First-principles data

## hcp silver, biaxial ε∥ = +0.5%, (0001) plane
GFN1-xTB (tight binding) results
atomic volume: 19.0 A^3/atom
measured: unstrained Ag (P63/mmc): volume 17.81 Å³/atom (diffraction)